compound	symmetry	system	functional	remark	result	lab value
Cu3VSe3Te	R3m	-	PBEsol	doubtful	mean electronic relative permittivity 9.766; long-wavelength refractive index (mean over directions) 3.125	-
delafossite CuAlO2	R-3m, no. 166	-	r2SCAN	-	mean electronic relative permittivity 5.251; long-wavelength refractive index (mean over directions) 2.292; birefringence (extraordinary less ordinary index) -0.358	electronic permittivity 3.6 (single crystal, along c, refractive index from interference fringes)
Ag2ZnSiS4	Pmn21	+2% biaxial strain in the (001) plane	PBEsol	doubtful	mean electronic relative permittivity 6.750; long-wavelength refractive index (mean over directions) 2.598	-
SrAg2S2	P-3m1, no. 164	-	PBEsol	doubtful	mean electronic relative permittivity 7.790; mean lattice thermal conductivity at 300 K 0.852 W/(m K); lattice thermal conductivity across the c axis at 300 K 0.900 W/(m K); lattice thermal conductivity along the c axis at 300 K 0.756 W/(m K); mean lattice thermal conductivity at 300 K with a single isotope of each element 0.854 W/(m K); long-wavelength refractive index (mean over directions) 2.791	-